Computed values

revPBE run on D03 trimanganese silicide finished: enthalpy of formation = -0.31 eV atom⁻¹; vs lab value: formation enthalpy -137 kJ/mol, or -0.356 eV/atom (298 K)
rev-vdW-DF2 run on calcium boride [Pm-3m] finished: enthalpy of formation = -0.41 eV atom⁻¹; vs lab value: formation enthalpy -28.6 kcal/mol (298 K)
SCAN run on Li2PbGeS4 [I-42m] finished: cell length a = 6.505 angstrom, lattice parameter c = 7.877 angstrom; vs lab value: a = 6.522, c = 7.76 Å (tetragonal, 173 K)
MS2 run on spinel cadmium thiochromite finished: m_spin(Cr) = 2.70 μ_B; vs lab value: ordered moment 3 μB (normal cubic spinel, single crystal, for Cr, 2 K, SQUID magnetometry)